DFT results

We ran GGA-PBE on γ′-Fe₃PdN (-1.2% biaxial strain in the (001) plane) and found that its density is 8.447 g/cm³, its mean distance to the nearest neighbour is 2.072 Å, its shortest distance from N to its first shell of neighbours is 1.906 Å, its longest distance from N to its first shell of neighbours is 1.948 Å and its strain normal to the (001) plane is 0.974 %.
When In₂AlN₃ (space group P3m1, #156) is calculated with GGA-PBE, the density is 5.816 g/cm³, the mean distance to the nearest neighbour is 2.046 Å, the lattice constant a is 3.412 Å, the lattice constant c is 16.91 Å and the mean distance from the N site to its 4 nearest neighbours is 2.101 Å.
When C14 ErMg₂ is calculated with GGA-PBEsol, the density is 4.574 g/cm³, the mean distance to the nearest neighbour is 3.166 Å, the lattice constant a is 6.074 Å, the lattice constant c is 9.812 Å and the mean distance from the Er site to its 16 nearest neighbours is 3.585 Å. In the lab, it shows a = 6, c = 9.7 Å (MgZn2 type (C14)).
We ran rev-vdW-DF2 on Cd₄SSe₂Te (space group Pmm2, #25) and found that its density is 6.680 g/cm³, its mean distance to the nearest neighbour is 2.758 Å, its lattice constant a is 4.072 Å, its lattice constant b is 11.48 Å, its lattice constant c is 4.078 Å and its mean distance from the Cd site to its 3 nearest neighbours is 2.825 Å.
We ran GGA-PBEsol on In₂ScAlN₄ (space group R3m, #160) and found that its density is 6.647 g/cm³, its mean distance to the nearest neighbour is 2.210 Å, its lattice constant a is 3.163 Å, its lattice constant c is 30.93 Å and its mean distance from the In site to its 6 nearest neighbours is 2.294 Å.
We ran rev-vdW-DF2 on GaAlB₂As₄ (space group Pmm2, #25) and found that its density is 4.605 g/cm³, its mean distance to the nearest neighbour is 2.283 Å, its lattice constant a is 3.507 Å, its lattice constant b is 4.973 Å, its lattice constant c is 8.642 Å and its mean distance from the As site to its 3 nearest neighbours is 2.341 Å.
When ordered Ta₀.₅Nb₀.₅Se₄ (space group P422, #89) is calculated with GGA-PBE, the density is 6.455 g/cm³, the mean distance to the nearest neighbour is 2.601 Å, the lattice constant a is 5.997 Å, the lattice constant c is 6.479 Å and the mean distance from the Se site to its 5 nearest neighbours is 2.810 Å.
When Li3As (space group Fm-3m) is calculated with GGA-PBEsol, the density is 2.832 g/cm³, the mean distance to the nearest neighbour is 2.632 Å, the lattice constant a is 6.078 Å and the mean distance from the As site to its 8 nearest neighbours is 2.632 Å. In the lab, Li3As (Fm-3m) shows a = 6.214 Å (powder X-ray diffraction). In the lab, Li3As (Na3As type, P63/mmc) shows a density of 2.42 g/cm³.
When TeCrO₆ (space group Pm, #6) is calculated with PBE+D3(BJ), the density is 3.986 g/cm³, the mean distance to the nearest neighbour is 1.729 Å, the lattice constant a is 3.867 Å, the lattice constant b is 6.124 Å, the lattice constant c is 5.204 Å and the β of the conventional cell is 111.3 °.
We ran r²SCAN on ThRu₂ (space group Fd3̄m, #227) (+2% biaxial strain in the (001) plane) and found that its density is 12.92 g/cm³, its mean distance to the nearest neighbour is 2.814 Å, its shortest distance from Th to its first shell of neighbours is 3.085 Å, its longest distance from Th to its first shell of neighbours is 3.312 Å and its strain normal to the (001) plane is -3.575 %.
We ran GGA-PBE on ordered In₀.₅Ga₀.₅Sb (space group P3m1, #156) and found that its density is 5.340 g/cm³, its mean distance to the nearest neighbour is 2.759 Å, its lattice constant a is 4.535 Å, its lattice constant c is 14.95 Å and its mean distance from the Sb site to its 4 nearest neighbours is 2.787 Å.
When ordered Si₀.₅Sn₀.₅ (space group P3m1, #156) is calculated with GGA-PBE, the density is 4.381 g/cm³, the mean distance to the nearest neighbour is 2.545 Å, the lattice constant a is 4.256 Å, the lattice constant c is 10.64 Å and the mean distance from the Sn site to its 4 nearest neighbours is 2.729 Å.
When CaCdAsI (space group P6̄m2, #187) is calculated with GGA-PBEsol, the density is 4.388 g/cm³, the mean distance to the nearest neighbour is 2.898 Å, the lattice constant a is 5.019 Å, the lattice constant c is 6.147 Å and the mean distance from the I site to its 5 nearest neighbours is 2.968 Å.
When potassium hexachloromolybdate(IV) (K₂MoCl₆) (space group Fm3̄m, #225) is calculated with LDA, the density is 3.049 g/cm³, the mean distance to the nearest neighbour is 2.567 Å, the lattice constant a is 9.446 Å and the mean distance from the Mo site to its 6 nearest neighbours is 2.347 Å. When it is measured, a = 9.85 Å (K2PtCl6 type).
We ran GGA-PBEsol on silicon(IV) oxide (SiO₂) (space group C2/m, #12) and found that its density is 3.656 g/cm³, its mean distance to the nearest neighbour is 1.689 Å, its lattice constant a is 10.59 Å, its lattice constant b is 3.464 Å, its lattice constant c is 6.173 Å and its β of the conventional cell is 105.5 °. Experimentally, SiO2 (hexagonal quartz-like) has a density of 2.65 g/cm³.
When cobalt metal (Co) (space group Im3̄m, #229) is calculated with GGA-PBEsol, the density is 9.294 g/cm³, the mean distance to the nearest neighbour is 2.391 Å, the lattice constant a is 2.761 Å and the mean distance from the Co site to its 8 nearest neighbours is 2.391 Å. Experimentally, it has a = 2.827 Å (bcc). Experimentally, Co (α, hexagonal, P63/mmc) has a density of 8.85 g/cm³ (293 K).
We ran GGA-PBE on TiAlCo6 (space group P4/mmm) and found that its density is 7.720 g/cm³, its mean distance to the nearest neighbour is 2.510 Å, its lattice constant a is 3.619 Å, its lattice constant c is 7.035 Å and its mean distance from the Al site to its 12 nearest neighbours is 2.518 Å.
When RuTeSe (space group Pmn21) is calculated with GGA-PBEsol, the density is 8.420 g/cm³, the mean distance to the nearest neighbour is 2.500 Å, the lattice constant a is 3.893 Å, the lattice constant b is 6.163 Å, the lattice constant c is 5.057 Å and the mean distance from the Ru site to its 6 nearest neighbours is 2.542 Å.
When TaSbO5 (space group I4mm) is calculated with GGA-PBE, the density is 4.791 g/cm³, the mean distance to the nearest neighbour is 1.915 Å, the lattice constant a is 5.337 Å, the lattice constant c is 9.314 Å and the mean distance from the Sb site to its 5 nearest neighbours is 1.936 Å.
We ran GGA-PBE on scandium orthoaluminate (ScAlO₃) (space group R3̄, #148) (R3 order with 64% unlike pairs) and found that its density is 3.866 g/cm³, its mean distance to the nearest neighbour is 1.928 Å, its lattice constant a is 5.091 Å and its lattice constant c is 27.54 Å. In the lab, ScAlO3 (perovskite, Pnma) shows a density of 4.28 g/cm³.
When Pb2HfZrO6 (space group P4/mmm) is calculated with GGA-PBE, the density is 8.933 g/cm³, the mean distance to the nearest neighbour is 2.252 Å, the lattice constant a is 5.897 Å, the lattice constant c is 4.169 Å and the mean distance from the Zr site to its 6 nearest neighbours is 2.092 Å.
When MoFeP₂ (space group P3̄m1, #164) is calculated with GGA-PBE, the density is 6.713 g/cm³, the mean distance to the nearest neighbour is 2.314 Å, the lattice constant a is 3.271 Å, the lattice constant c is 5.705 Å and the mean distance from the Fe site to its 6 nearest neighbours is 2.256 Å.
When BiSb₃Se₆ (space group R3m, #160) is calculated with PBE+D3(BJ), the density is 6.531 g/cm³, the mean distance to the nearest neighbour is 2.850 Å, the lattice constant a is 4.054 Å, the lattice constant c is 56.17 Å and the mean distance from the Se site to its first shell of neighbours is 2.909 Å.
When TiFeTe₄ (space group P2/m, #10) is calculated with GGA-PBEsol (remark: not the ground state), the density is 7.129 g/cm³, the mean distance to the nearest neighbour is 2.610 Å, the lattice constant a is 6.174 Å, the lattice constant b is 3.689 Å, the lattice constant c is 6.282 Å and the β of the conventional cell is 91.23 °.
We ran PBE+D3(BJ) on bismuth monotelluride (BiTe) (space group F4̄3m, #216) and found that its density is 6.176 g/cm³, its mean distance to the nearest neighbour is 3.086 Å, its lattice constant a is 7.127 Å and its shortest distance from Bi to another atom is 3.086 Å. In experiments on BiTe (tsumoite, P-3m1), the density is 8.23 g/cm³.
We ran GGA-PBEsol on Ge₃Sb₄ (space group P31c, #159) and found that its density is 5.518 g/cm³, its mean distance to the nearest neighbour is 2.692 Å, its lattice constant a is 11.15 Å, its lattice constant c is 7.876 Å and its mean distance from the Sb site to its 3 nearest neighbours is 2.722 Å.
We ran GGA-PBE on GaY₃N₄ (space group P4̄3m, #215) and found that its density is 4.899 g/cm³, its mean distance to the nearest neighbour is 2.139 Å, its lattice constant a is 5.105 Å and its mean distance from the Y site to its 4 nearest neighbours is 2.263 Å.
When Li₄AgBr₅ (space group I4/mmm, #139) is calculated with GGA-PBE, the density is 4.014 g/cm³, the mean distance to the nearest neighbour is 2.732 Å, the lattice constant a is 3.969 Å, the lattice constant c is 28.11 Å and the mean distance from the Br site to its 6 nearest neighbours is 2.808 Å.
When Rb₂PdC₂ (space group P3̄m1, #164) is calculated with GGA-PBEsol, the density is 3.874 g/cm³, the mean distance to the nearest neighbour is 2.155 Å, the lattice constant a is 5.339 Å, the lattice constant c is 5.233 Å and the mean distance from the Rb site to its 3 nearest neighbours is 3.126 Å. When Rb2PdC2 (P-3m1) is measured, a = 5.358, c = 5.289 Å (diffraction).
We ran r²SCAN on elemental silicon (Si) and found that its density is 2.318 g/cm³, its mean distance to the nearest neighbour is 2.356 Å, its lattice constant a is 5.440 Å and its mean distance from the Si site to its 4 nearest neighbours is 2.356 Å. As measured, it has a density of 2.329 g/cm³ (diamond, 300 K) and a = 5.431 Å (crystalline).
When TiMoCr₂ (space group Fm3̄m, #225) is calculated with GGA-PBE, the density is 7.504 g/cm³, the mean distance to the nearest neighbour is 2.611 Å, the lattice constant a is 6.031 Å and the mean distance from the Cr site to its 8 nearest neighbours is 2.611 Å.
When C15 LaRh₂ is calculated with GGA-PBEsol, the density is 10.52 g/cm³, the mean distance to the nearest neighbour is 2.833 Å, the lattice constant a is 7.578 Å and the mean distance from the La site to its 16 nearest neighbours is 3.177 Å. Experiment gives it a = 7.64 Å (experimental value quoted from earlier work).